Simulation summary

| crystal | space group | method | remark | average volume per atom [Å³ per atom] | expt. |
|---|---|---|---|---|---|
| CrMnTe2 (chromium manganese telluride) | P-3m1 | PET-OMat-S (machine-learned potential) | - | 23.2 | - |
| C4Si3Sn | Amm2 | MACE-MPA-0 (machine-learned potential) | - | 11.9 | - |
| WCrO6 (tungsten chromium oxide) | Pmm2 | GGA-PBEsol | doubtful | 13.3 | - |
| HfMn2Nb4P4Ti | Pm | GGA-PBEsol | - | 14.3 | - |
| In2SSi | R3m | PET-OMAD-S (machine-learned potential) | - | 27.1 | - |
| As2Ba3P3Pd6Sb | Cm | GGA-PBEsol | - | 21.4 | - |
| AlGa2In3O12Zn3 | Cm | GGA-PBE | - | 12.0 | - |
| rock-salt ClNa | Fm-3m | GGA-PBE | - | 23.2 | volume = 21.99 Å³/atom (293 K, diffraction) |
| intermetallic AuZnPt4 | Pm | PET-OMAD-S (machine-learned potential) | - | 15.1 | - |
| As3Ga4In2P3 | Cm | DFT-LDA | - | 22.8 | - |
| RuSi (ruthenium silicide) | P-6m2 | GGA-PBEsol | - | 13.1 | - |
| β-MoSi2 | P6222 | DFT-LDA | - | 13.0 | MoSi2 (I4/mmm): volume = 13.42 Å³/atom (diffraction) |
| NbWMo | Cmcm | GGA-PBE | - | 16.5 | - |
| SiGe7 | P-43m | Tersoff (force field) | - | 22.3 | - |
| Pb6S2SeTe3 | Cm | GGA-PBEsol | - | 29.9 | - |
| TaWC2 (tantalum tungsten carbide) | Pmm2 | PET-MAD-S 1.6 (machine-learned potential) | - | 11.0 | - |
| TiSnO4 (titanium tin oxide) | P21/c | MACE-MPA-0 (machine-learned potential) | - | 10.7 | - |
| Sc2GaN3 (scandium gallium nitride) | I4/mmm | PET-OMAD-S (machine-learned potential) | - | 10.7 | - |
| Mn3As2 | C2/m | SevenNet-l3i5 (machine-learned potential) | - | 14.1 | - |
| omega-phase Zr | - | EAM (force field) | - | 23.3 | Zr (Im-3m): volume = 23.72 Å³/atom (diffraction) |
| intermetallic Ag2CuAl2 | Immm | EAM (force field) | doubtful: it relaxed to a cell whose proportions differ from the given one's by over 8% | 15.9 | - |
| GeO8SiSn2 | P1 | GGA-PBEsol | - | 18.1 | - |
| intermetallic MoRu | Pm-3m | r2SCAN+D3(BJ)-ATM | doubtful | 14.8 | - |
| Mg2La12InPb | P1 | GGA-PBE | - | 33.9 | - |